DFT results

- CaTaNb2O6 (space group Amm2): DFT-PBEsol mean atomic volume 12 Å³ per atom
- CdZnTe2 (space group P3m1): DFT-PBE mean atomic volume 33 Å³ per atom
- Ni3SnPbS2 (space group R-3m), +2% biaxial strain in the (0001) plane: DFT-PBE mean atomic volume 18 Å³ per atom
- L10 CuNi (space group P4/mmm), +1% strain applied along the [100] axis: DFT-PBEsol mean atomic volume 11 Å³ per atom
- TiVO4 (space group Cmmm), +1.2% biaxial strain in the (100) plane: PET-OMat-S (machine-learned potential) mean atomic volume 11 Å³ per atom
- ScAlGa2N4 (space group R3m), -0.8% biaxial strain in the (0001) plane: PET-MAD-S 1.6 (machine-learned potential) mean atomic volume 9 Å³ per atom
- VWSi4 (space group C2/m): DFT-PBEsol mean atomic volume 13 Å³ per atom
- PdCo2P2O8 (space group P21/c): PBE+U mean atomic volume 12 Å³ per atom
- TiRh3 (space group Pm-3m): RPBE mean atomic volume 15 Å³ per atom [experiment: volume = 13.96 Å³/atom (diffraction)]
- ZrTaN2 (space group P4/mmm): AM05 mean atomic volume 11 Å³ per atom
- α-cobalt (space group P63/mmc): WC mean atomic volume 10 Å³ per atom [experiment: volume = 11.07 Å³/atom (diffraction)]
- MnAuP (space group P-62m): DFT-PBE mean atomic volume 16 Å³ per atom
- InSc2BN4 (space group Cm): DFT-PBEsol mean atomic volume 12 Å³ per atom
- ZnTe (space group F-43m): PBE+D3(BJ) mean atomic volume 28 Å³ per atom [experiment: volume = 28.08 Å³/atom (diffraction)]
- GaAl2 (space group I4/mmm), at a pressure of 4 GPa: DFT (r2SCAN) mean atomic volume 16 Å³ per atom
- BaSrHfTiO6 (space group Pmmm), -2% strain applied along the [001] axis: DFT-PBEsol mean atomic volume 13 Å³ per atom
- CoNiSi (space group P3m1): DFT-PBEsol mean atomic volume 10 Å³ per atom
- beta-tin nitride: MACE-MPA-0 (machine-learned potential) mean atomic volume 17 Å³ per atom
- B2NAs (space group P3m1), at a pressure of 2 GPa: GFN1-xTB (tight binding) mean atomic volume 10 Å³ per atom
- Sr2MgReO6 (space group Fm-3m): DFT-PBEsol (remark: doubtful) mean atomic volume 12 Å³ per atom [experiment: Sr2MgReO6 (I4/mmm): volume = 12.30 Å³/atom (diffraction)]
- PbZn2S2Se (space group P3m1): DFT-PBE mean atomic volume 25 Å³ per atom
- MgZnO2 (space group P3m1), P3m1 chemical order, 33% hetero-pairs: MACE-MPA-0 (machine-learned potential) mean atomic volume 12 Å³ per atom
- CdMg4O5 (space group I-4m2), -0.8% biaxial strain parallel to (001): PET-OMat-S (machine-learned potential) mean atomic volume 13 Å³ per atom
- ZrTiO4 (zirconium titanate) (space group P-4m2), at a pressure of 10 GPa: PET-OMAD-S+D3(BJ) (machine-learned potential) mean atomic volume 10 Å³ per atom
- Au2O (gold(I) oxide) (space group Pn-3m): PBEsol+D3 mean atomic volume 17 Å³ per atom
- WMo2 (space group Fmmm), +0.75% biaxial strain parallel to (001): SevenNet-l3i5 (machine-learned potential) mean atomic volume 16 Å³ per atom
- B3 aluminum phosphide, +1.6% strain applied along the [110] axis: GFN1-xTB (tight binding) mean atomic volume 22 Å³ per atom
- PdRu3Si2 (space group P-3m1), at 3 GPa: SevenNet-0 (machine-learned potential) mean atomic volume 14 Å³ per atom
- AgAu3O2 (space group R-3m): DFT-PBEsol mean atomic volume 17 Å³ per atom
- orthorhombic zinc germanium nitride, -0.5% biaxial strain parallel to (100): PET-OMat-S (machine-learned potential) mean atomic volume 12 Å³ per atom [experiment: unstrained ZnGeN2 (Pna21): volume = 11.40 Å³/atom (diffraction)]
- CdZnS2 (space group P-4m2), -1.5% strain applied along the [100] axis: MACE-MPA-0 (machine-learned potential) mean atomic volume 23 Å³ per atom
- FeCo3PdNi3 (space group P-4m2), +2.4% strain applied along the [001] axis: EAM (force field) mean atomic volume 12 Å³ per atom